Calculated properties

With GGA-PBEsol, we obtain for Si2CGe (space group R3m) a volume of 14.7 Å³/atom.
Calculations on SnZn2GeO6 (space group C2/m, #12) (-1% uniaxial strain along [001]) with rigid-ion Morse (force field) yield an energy relative to the unstrained cell of 0.957 meV/atom and a uniaxial stress, positive in tension of -2.689 GPa.
Calculations on YAlBN3 (space group P3m1) with GGA-PBEsol yield a mean electron effective mass of 0.27 m_e.
Calculations on VTi3HfN5 (space group Cm, #8) (+1% biaxial strain in the (100) plane) with r²SCAN yield a density of states within about 0.2 eV of the Fermi level of 0.373 states/eV per atom, an energy relative to the unstrained cell of 3.097 meV/atom and a mean in-plane stress, positive in tension of 5.356 GPa.
Calculations on rock-salt TiC (space group Fm-3m) with r²SCAN yield a volume of 10.2 Å³/atom. Experimentally, it has a volume of 10.13 Å³/atom (diffraction).
With PET-OMAD-S (machine-learned potential), we obtain for Zn6S3SeTe2 (space group P3m1, #156) a bulk modulus of 61 GPa.
With HSEsol, we obtain for ordered Ga0.8Al0.2P (space group I-4m2, #119) a calculated band gap of 2.22 eV.
Calculations on BiPTa2O4Se4 (space group Cm) with GGA-PBE yield a formation energy of -1.33 eV/atom.
Calculations on a 2D sheet of GaInSSe with LDA (remark: doubtful) yield an ionization energy of 5.77 eV.
With r²SCAN, we obtain for SbFeAl2O6 (space group R3, #146) a net magnetic moment of 0.00 μB/atom.
Calculations on GaIn2LuO6 (space group P-6m2, #187) with r²SCAN yield a mean electron effective mass of 0.24 m_e.
Calculations on Zn2HgMgO4 (space group Ima2, #46) with MACE-MPA-0 (machine-learned potential) yield a shear modulus (Hill average) of 27.01 GPa and a Young's modulus (Hill average) of 74.11 GPa.
Calculations on Cr6PGe5 (space group R32) with SevenNet-l3i5 (machine-learned potential) (remark: doubtful: it relaxed to a cell whose proportions differ from the given one's by over 8%) yield a formation energy of -0.01 eV/atom.
Calculations on GeSiAs2O (space group Cc, #9) with HSE yield a calculated smallest direct gap of 1.698 eV.
Calculations on KScTi2O6 (space group P4/mmm) with GGA-PBEsol yield a mean electron effective mass of 0.65 m_e.
With TPSS, we obtain for Rh3W (space group P6_3/mmc, #194) (+2% biaxial strain in the (0001) plane) a calculated band gap of 0.00 eV.